Crystal & Space group & Case & Theory & Remark & Result & experiment \\
\hline
In3GaN4 & P63mc & - & MACE-MPA-0 (machine-learned potential) & - & E$_{form}$ -0.1 eV/atom & - \\
ZnSiCS & P3m1 & on the lattice of CdSiCS & DFT-PBEsol & without LO-TO splitting & ω$_{max}$(Γ) 639 cm-1 & - \\
rhombohedral ordered CdS$_{0.5}$Se$_{0.25}$Te$_{0.25}$ & R3m, rhombohedral & - & DFT-PBEsol & - & volume 28 Å³ per atom & - \\
NaPdPSe4 & I4/mcm, No. 140 & - & DFT-PBEsol & - & volume 26 Å³ per atom & - \\
rhombohedral Mo$_2$CoNiSi$_2$ & R-3m, rhombohedral & uniaxial strain ε = +1.5% along [11-20] & optB88-vdW & - & average DOS within approximately ±0.2 eV of the Fermi level 0.637 states/eV per atom & - \\
hexagonal MnS (manganous sulfide) & P6$_3$/mmc, hexagonal & - & DFT-PBE & not the ground state & volume 16 Å³ per atom & MnS (F-43m): volume = 21.95 Å³/atom (diffraction) \\
orthorhombic ZrNbSi$_4$ & F222, orthorhombic & - & PET-OMat-S (machine-learned potential) & - & wavenumber of the lowest-lying optical phonon at the Brillouin zone centre (negative if imaginary) 169.0 cm-1 & - \\
trigonal Au$_5$CuSn$_6$ & P-3m1, trigonal & - & SevenNet-0 (machine-learned potential) & - & G$_{Hill}$ 9.63 GPa; Young's modulus (Voigt–Reuss–Hill average) 27.62 GPa; C$_{11}$ 77.83 GPa; C$_{12}$ 66.31 GPa; C$_{13}$ 61.64 GPa; C$_{33}$ 92.32 GPa & - \\
rhombohedral ordered Sn$_{1.5}$Ge$_{1.5}$N$_4$ & R3, rhombohedral & - & PET-MAD-S 1.6 (machine-learned potential) & - & C$_{44}$ 60.51 GPa; polycrystalline Poisson's ratio ν (Hill average) 0.305; empirically predicted hardness H$_V$ 10.09 GPa; polycrystalline longitudinal elastic wave velocity v$_l$ 6.212 km/s; transverse elastic wave velocity in the polycrystal 3.290 km/s; elastic Debye temperature θ$_D$ 463.5 K & - \\
orthorhombic Fe$_2$CoPt$_3$Ni$_2$ & Pmm2, orthorhombic & +0.5% isotropic strain within the (001) plane & DFT-PBEsol & - & largest local magnetic moment (spin contribution) 3.007 μB; average in-plane stress (tensile positive) 1.671 GPa & - \\
orthorhombic ordered Ta$_{0.5}$Nb$_{0.5}$N & Pmm2, orthorhombic & - & DFT-PBEsol & without LO-TO splitting & ω$_{max}$(Γ) 588 cm-1 & - \\
tetragonal SrTiO3 & I4/mcm & - & PW91 & doubtful & hole effective mass m$_h$* harmonically averaged over directions 1.465 m_e & - \\
YScN2 & P4/mmm & - & DFT-PBEsol & - & bulk modulus 186 GPa & - \\
hexagonal TaNbCN & P6$_3$mc, hexagonal & +1.6% isotropic strain within the (0001) plane & DFT-PBEsol & - & unit-cell parameter a 3.150 angstrom; unit-cell parameter c 10.43 angstrom; ρ$_{calc}$ 11.11 g/cc; average nearest-neighbor distance 2.196 angstrom; shortest N–neighbor distance in the first coordination shell 2.286 angstrom; maximum distance from N to its first-shell neighbors 2.342 angstrom & - \\
trigonal GaAlNAs & P3m1, trigonal & - & DFT (LDA) & doubtful: differences from other cells or methods may come from unequal k-meshes, smearings or other settings; without LO-TO splitting & ω$_{max}$(Γ) 545 cm-1 & - \\
Heusler VMn$_2$Al & - & - & DFT-PBE & doubtful & average DOS within approximately ±0.2 eV of the Fermi level 0.726 states/eV per atom; average Fermi velocity 2.118 10⁵ m/s; spin polarization near the Fermi level -96.04 %; largest local magnetic moment (spin contribution) 1.401 μB & ordered moment = 1.5 μB (for Mn, give or take 0.3, by neutron diffraction) \\
tetragonal LiMnAsO$_4$ (lithium manganese arsenate) & I-4, tetragonal & - & DFT-PBE & - & volume 14 Å³ per atom & - \\
monoclinic ordered Al$_{0.5}$In$_{0.5}$GaZnO$_4$ & Pm, monoclinic & uniaxial strain ε = -1% along [100] & DFT-PBEsol & - & theoretical bandgap energy 1.5 eV & - \\
rhombohedral BiFeO$_3$ (bismuth iron oxide) & R3c, rhombohedral & - & PW91 & not the ground state; doubtful: it includes the strain energy of another functional's geometry & E$_{form}$ -1.1 eV/atom & - \\
Sr2RuNbO6 & P4/mmm & +3% biaxial strain in the (001) plane, other dimensions held & DFT-PBE & - & average nearest-neighbor distance 2.171 angstrom; shortest Ru–neighbor distance in the first coordination shell 2.037 angstrom; maximum distance from Ru to its first-shell neighbors 2.077 angstrom & - \\
tetragonal MgGa$_2$O$_4$ (magnesium gallium oxide) & I4/mmm, tetragonal & - & SevenNet-l3i5 (machine-learned potential) & - & volume 11 Å³ per atom & - \\
SnPTe3 & P21/c & - & DFT-PBE & - & ρ$_{calc}$ 5.451 g/cc; average nearest-neighbor distance 2.568 angstrom; unit-cell parameter a 7.477 angstrom; b lattice parameter 8.155 angstrom; unit-cell parameter c 12.98 angstrom; β (conventional cell) 124.9 ° & SnPTe3 (phase not stated): density = 6.18 g/cm³ \\
tetragonal ordered ZnS$_{0.4}$Se$_{0.4}$Te$_{0.2}$ & I-4m2, tetragonal & - & optB88-vdW & - & volume 24 Å³ per atom & - \\
HfSSe & - & sheet, +1% biaxial strain in its plane & DFT-r2SCAN & - & ionization potential (IP) 6.2 eV & - \\